V2Mo4TlO17 [P-3m1] | PBE+U | average volume per atom: 15.6 Å3/atom
SnSi5 [Imm2, no. 44], under 1.5 GPa pressure | GFN1-xTB (tight binding) | average volume per atom: 22.9 Å3/atom
Al3As2Sb [P3m1, no. 156] | DFT (LDA) | average volume per atom: 24.3 Å3/atom
SnVSe4 [Pc, no. 7] | DFT-PBEsol | average volume per atom: 22.1 Å3/atom
Sr2ZrSnO6 [I4/m, no. 87], -1% isotropic strain within the (110) plane | rigid-ion Morse (force field) | average volume per atom: 13.6 Å3/atom
CaIn2Si2 [P4mm, no. 99] | DFT-PBEsol | average volume per atom: 27.1 Å3/atom
PtPdGe2 [Pmc2_1, no. 26] | PET-OMAD-S (machine-learned potential) | average volume per atom: 16.0 Å3/atom
Pt, +2.4% isotropic strain within the (111) plane | MEAM (force field) | average volume per atom: 15.3 Å3/atom; vs experimental value: unstrained Pt (Fm-3m): volume = 15.09 Å³/atom (diffraction)
NbWMo2S8 [P-6m2] | GFN1-xTB (tight binding) | average volume per atom: 17.2 Å3/atom
ordered Cd0.25Hg0.75S0.5Se0.5 [P3m1, no. 156], under 8 GPa pressure | RPBE | average volume per atom: 26.2 Å3/atom
ordered InTe0.25Se0.25S0.5 [P3m1, no. 156], +1% isotropic strain within the (0001) plane | PBE+D3(BJ) | average volume per atom: 29.6 Å3/atom
PbTiO3 [Amm2, no. 38] | SevenNet-0+D3(BJ) (machine-learned potential) | average volume per atom: 12.6 Å3/atom; vs experimental value: PbTiO3 (P4mm): volume = 12.68 Å³/atom (298 K, diffraction)
NaSbBr2Cl2 [Pm], +2% biaxial strain in the (100) plane | PET-MAD-S 1.6+D3(BJ) (machine-learned potential) | average volume per atom: 29.8 Å3/atom
SiGe [R3m], +0.5% biaxial strain in the (11-20) plane | GFN1-xTB (tight binding) | average volume per atom: 23.2 Å3/atom
Fe [I4/mmm, no. 139], -1.2% isotropic strain within the (110) plane | DFT-PBEsol | average volume per atom: 10.2 Å3/atom; vs experimental value: unstrained Fe (Im-3m): volume = 11.76 Å³/atom (298 K, diffraction)
AlB5N5Sb [Cm, no. 8] | PBE+D3(BJ) | average volume per atom: 13.4 Å3/atom
tetragonal Ruddlesden-Popper Sr3Hf2O7 [I4/mmm, no. 139] | DFT (r2SCAN) | average volume per atom: 14.7 Å3/atom
HfCuTeSe [R3m, no. 160], under 8 GPa pressure | MACE-MPA-0 (machine-learned potential) | average volume per atom: 19.7 Å3/atom
CsPbF2I [Pmmm, no. 47] | DFT-PBE | average volume per atom: 32.4 Å3/atom
graphite (C) [P63/mmc], +0.5% biaxial strain in the (0001) plane | r2SCAN+rVV10 | average volume per atom: 8.8 Å3/atom; vs experimental value: unstrained C (P63/mmc): volume = 8.82 Å³/atom (diffraction)
baddeleyite-type NbNO [P2_1/c, no. 14], uniaxial strain ε = -1.5% along [001] | DFT-PBE | average volume per atom: 10.7 Å3/atom; vs experimental value: unstrained NbNO (P21/c): volume = 10.65 Å³/atom (diffraction)
Sb2STe2 [R3m], +1.5% biaxial strain in the (0001) plane | PBE+D3(BJ) | average volume per atom: 28.8 Å3/atom
ordered In0.5Ga0.5S0.25Se0.75 [P3m1, no. 156], -1% isotropic strain within the (0001) plane | PBE+D3(BJ) | average volume per atom: 25.7 Å3/atom
Ru2IrNi2Al5 [P4mm, no. 99], +1.5% isotropic strain within the (001) plane | DFT-PBEsol | average volume per atom: 12.9 Å3/atom
TlAlPAs [P3m1, no. 156] | MACE-MPA-0 (machine-learned potential) | average volume per atom: 25.3 Å3/atom
ZrGeSiO6 [P2] | MACE-MPA-0 (machine-learned potential) | average volume per atom: 18.7 Å3/atom
wurtzite MgS | DFT-PBE | average volume per atom: 23.0 Å3/atom; vs experimental value: MgS (Fm-3m): volume = 17.61 Å³/atom (diffraction)
D03 Fe3Si | DFT (LDA) | average volume per atom: 10.3 Å3/atom; vs experimental value: volume = 11.34 Å³/atom (diffraction)
ordered YIn0.5Ga0.5O3 [P-6m2, no. 187] | MS2 | average volume per atom: 13.3 Å3/atom
Ga5AlN6 [Cm, no. 8], -3% isotropic strain within the (001) plane | PET-OMAD-S+D3(BJ) (machine-learned potential) | average volume per atom: 10.6 Å3/atom
Cu2MnTiTe4 [I-42m, no. 121], under 4 GPa pressure | MACE-MPA-0 (machine-learned potential) | average volume per atom: 26.8 Å3/atom
ordered Hf0.5Zr0.5W0.5Mo1.5 [R3m, no. 160] | DFT-PBEsol | average volume per atom: 17.8 Å3/atom